Experimentally, CuAlSe2 (I-42d) has a volume of 21.54 Å³/atom (diffraction). Within PET-OMAD-S (machine-learned potential), chalcopyrite CuAlSe2 (I-42d) is found to have a volume of 21.3 Å³ per atom.
SnTe2 (I4/mmm) was studied in rev-vdW-DF2, where its volume equals 33.2 Å³ per atom.